cubic perovskite strontium titanium trioxide, +1% uniaxial strain along [111]; SCAN; computed band gap 2.38 eV; vs lab value: unstrained SrTiO3 (cubic perovskite, Pm-3m): band gap 3.1 eV
CuCoC2 [Amm2]; GGA-PBE (remark: doubtful); net magnetic moment 0.21 μB/atom
SnHfO4 [Cmmm], at 7.5 GPa; GW (G0W0@PBE); computed band gap 4.29 eV
RuVO4 [Cmmm], -1% biaxial strain in the (001) plane; PBEsol+U; density of states within about 0.2 eV of the Fermi level 0.607 states/eV per atom; energy relative to the unstrained cell 2.823 meV/atom; mean in-plane stress, positive in tension -3.614 GPa
TiHf2C2O [I4/mmm], on the lattice of Hf2TiN2O; GGA-PBEsol; computed band gap 0.00 eV
Ba2CaReS6 [I4/m], -3% uniaxial strain along [001]; rev-vdW-DF2; density of states within about 0.2 eV of the Fermi level 0.486 states/eV per atom
MoCrW2O12 [Imm2]; PET-OMat-S (machine-learned potential); volume 14.0 Å³/atom
lanthanum orthoborate [Pnma], at 6 GPa; GGA-PBEsol; computed band gap 4.92 eV
Al2Nb [P6/mmm]; revPBE; volume 16.5 Å³/atom
InCu7O4 [C2/m]; GGA-PBEsol; lowest optical phonon at the zone centre (negative if imaginary) 32.93 cm⁻¹
PtSn3S8 [R-3m]; HSE; computed smallest direct gap 1.941 eV
GaIn6Te6Se [R3m], -1% biaxial strain in the (0001) plane; GGA-PBE; density of states within about 0.4 eV of the Fermi level 0.393 states/eV per atom
tantalum(III) nitride [P63/mmc], -1% biaxial strain in the (11-20) plane; GGA-PBE; density of states within about 0.2 eV of the Fermi level 0.168 states/eV per atom; mean Fermi velocity 4.346 10⁵ m/s; energy relative to the unstrained cell 4.581 meV/atom; mean in-plane stress, positive in tension -6.959 GPa
Si2GeO6 [C2]; mBJ (remark: doubtful); hole mass (harmonic mean over directions) 4.275 m_e
α-strontium manganese trioxide [P63/mmc]; GGA-PBEsol (remark: not the ground state); net magnetic moment 0.60 μB/atom
GeHfO3 [Amm2]; PBEsol0; computed smallest direct gap 4.952 eV
NiCo2Fe [P4/mmm]; GGA-PBE; formation energy -0.03 eV/atom
Hf2ZrTiO8 [Pm], -1.2% uniaxial strain along [001]; GGA-PBEsol; longest distance from Zr to its first shell of neighbours 2.296 Å; mean transverse strain 0.449 %
hexagonal tripotassium bismuthide [P63/mmc]; CHGNet 0.3.0+D3(BJ) (machine-learned potential); lowest optical phonon at the zone centre (negative if imaginary) 26.57 cm⁻¹
AlInScN3 [Cm], -3.6% biaxial strain in the (001) plane, other dimensions held; PET-OMAD-S (machine-learned potential); energy relative to the unstrained cell 42.43 meV/atom; mean in-plane stress, positive in tension -15.43 GPa
Nb2Ti2ZrN5 [R3m]; LDA (remark: doubtful); density of states within about 0.2 eV of the Fermi level 0.393 states/eV per atom
6H-ZnS [P63mc], started as P63mc (form 2); HSE; computed band gap 3.42 eV; vs lab value: band gap 3.84 eV (6H)
HgBr [I4/mmm]; SevenNet-0+D3(BJ) (machine-learned potential); volume 30.6 Å³/atom; vs lab value: volume 30.00 Å³/atom (diffraction)
ordered In0.75Ga0.25S [P3m1], on the lattice of In3GaSe4; PBEsol+D3; hole mass (harmonic mean over directions) 0.439 m_e